First-principles data

| crystal | symmetry | system | experiment | functional | remark | highest zone-center phonon frequency [cm-1] |
|---|---|---|---|---|---|---|
| In$_{3}$AlAs$_{2}$Sb$_{2}$ | P3m1 | under 6 GPa pressure | - | r²SCAN | without LO-TO splitting | 369 |
| PbZn$_{4}$S$_{2}$Se$_{3}$ | R3m | - | - | MACE-MPA-0 (machine-learned potential) | without LO-TO splitting | 307 |
| Pd$_{2}$CuAl$_{3}$ | P4/mmm | - | - | PBEsol | without LO-TO splitting | 328 |
| MgIrZn$_{2}$ | P4/mmm | - | - | HSE06 | without LO-TO splitting | 318 |
| BaIn2O2 | I41/amd | - | - | r²SCAN | without LO-TO splitting | 421 |
| TiPd$_{2}$O$_{6}$ | P$\bar{3}$1m | - | - | PBEsol | without LO-TO splitting | 702 |
| Hg$_{3}$Be$_{3}$Se$_{4}$Te$_{2}$ | P3m1 | - | - | PBEsol | doubtful: differences from other cells or methods may come from unequal k-meshes, smearings or other settings; without LO-TO splitting | 537 |
| K$_{4}$ZnSb$_{2}$ | R$\bar{3}$m | - | - | PET-OMAD-S (machine-learned potential) | without LO-TO splitting | 282 |
| Mg$_{2}$CdZnSe$_{4}$ | P$\bar{4}$m2 | - | - | PBEsol | without LO-TO splitting | 327 |
| zircon-type hafnium silicate | - | uniaxial [001] strain of +1% | unstrained HfSiO4 (I41/amd): highest zone-centre phonon = 1018 cm⁻¹ (Raman spectroscopy) | PBEsol | without LO-TO splitting | 1008 |
| Cr$_{6}$PdPtN$_{2}$ | Fm$\bar{3}$m | +2.25% shear deformation between [001] and [110] | - | PBEsol | doubtful: the cells may be in different spin or electronic states, so their differences needn't come from the stated change; without LO-TO splitting | 711 |
| NbWAu$_{8}$ | Cmmm | - | - | PET-MAD-S 1.6 (machine-learned potential) | without LO-TO splitting | 206 |
| CaHfSb$_{2}$ | R3m | constrained to the CaTiSb$_{2}$ lattice | - | r²SCAN | without LO-TO splitting | 217 |
| HfSn2S5Se | Cm | - | - | rVV10 | without LO-TO splitting | 309 |
| CoPdB2 | Amm2 | - | - | r²SCAN | without LO-TO splitting | 760 |
| VPd$_{2}$ | Immm | uniaxial [001] strain of -0.8% | - | r²SCAN | without LO-TO splitting | 226 |
| HfMo3CN3 | Amm2 | - | - | SevenNet-l3i5 (machine-learned potential) | doubtful: it relaxed to a cell whose proportions differ from the given one's by over 8%; without LO-TO splitting | 648 |
| RbY2CsS4 | P-6m2 | - | - | r²SCAN | without LO-TO splitting | 311 |
| Mg6Ga3Si2Ge | C2 | -2.4% biaxial strain in the (001) plane | - | PBEsol | without LO-TO splitting | 354 |
| α-GeSe | Pnma | +1% uniaxial strain along [010] | unstrained GeSe (gamma, hexagonal layered, P63mc): highest zone-centre phonon = 269 cm⁻¹ (Raman spectroscopy) | rVV10 | without LO-TO splitting | 208 |
| Sn$_{3}$GeS$_{2}$Se$_{6}$ | P3m1 | uniaxial [1$\bar{1}$00] strain of +2.4% | - | SevenNet-0+D3(BJ) (machine-learned potential) | without LO-TO splitting | 272 |
| Zr2N | I41/amd | - | - | HSEsol | without LO-TO splitting | 559 |
| Ru$_{3}$Cu$_{2}$Al$_{5}$ | P4/mmm | - | - | PBEsol | without LO-TO splitting | 350 |
| V$_{2}$CIn | P6$_{3}$/mmc | - | - | r²SCAN | without LO-TO splitting | 673 |
| zinc telluride | F$\bar{4}$3m | uniaxial [111] strain of +1.5% | unstrained ZnTe (zinc blende, F-43m): highest zone-centre phonon = 177 cm⁻¹ (single crystal, 300 K, off-resonance Raman) | PBEsol | without LO-TO splitting | 180 |
| In2GaAs2Bi | Cm | - | - | PET-OMAD-S (machine-learned potential) | without LO-TO splitting | 238 |
| Cd2Zn2S3Te | R3m | - | - | Stillinger-Weber (force field) | without LO-TO splitting | 439 |
| Ni$_{3}$Sn$_{4}$ | C2/m | +2.4% shear deformation between [010] and [100] | - | PET-OMat-S (machine-learned potential) | without LO-TO splitting | 240 |
| Zr$_{2}$SiAsTe$_{2}$ | P$\bar{4}$m2 | - | - | r2SCAN+D3(BJ) | without LO-TO splitting | 343 |
| alpha-O | C2/m | at 6 GPa | - | rVV10 | without LO-TO splitting | 1512 |
| SrAg$_{6}$F$_{8}$ | R$\bar{3}$ | uniaxial [1$\bar{1}$00] strain of -3% | - | r²SCAN | without LO-TO splitting | 366 |
| NaY$_{2}$AgSe$_{4}$ | P2/m | uniaxial [010] strain of -1% | - | PBEsol | without LO-TO splitting | 219 |